Calculated properties

Ca₃SiO in #74, -1% uniaxial strain along [100] by MS-B86bl -> volume 21.5 Å³ per atom; vs expt.: unstrained Ca3SiO (Pnma): volume = 20.98 Å³/atom (diffraction)